DFT results

formula  symmetry  system  theory  remark  result  measured
Ti3Se4(0001) slab  P63/m  3.6 Å film  DFT-LDA  -  work function Φ 4.82 eV  -
AlInO3(11-20) slab  R3c  10.3 Å film  DFT (PBEsol)  -  E_vac − E_CBM 4.80 eV  -
epsilon-HfH2  I4/mmm  neutral interstitial N atom (N_i), 24-atom cell, H-rich  DFT (PBEsol)  -  ΔE_f -0.02 eV  -
Ga4AlP4As(11-20) slab  R3m  3.9 Å film  DFT (PBEsol)  -  surface energy per unit area 0.68 J/m²  -
CoCuSi2(010) slab  Pmn21  5.2 Å film  DFT (PBE)  -  work function Φ 4.79 eV  -
Bi3Sb2AsSe3Te6  -  free-standing 2D crystal  rVV10  doubtful: it includes the strain energy of another functional's geometry  ΔH_f -0.07 eV/atom  -
In2O3(100) slab  C2/m  11.6 Å film  PW91  -  ionization energy 6.40 eV  In2O3 (Ia-3): ionisation energy = 8.15 eV
cubic GaP(110) slab  -  15.4 Å film  r2SCAN meta-GGA  -  ionization energy 5.54 eV  ionisation energy = 5.95 eV ((110) face)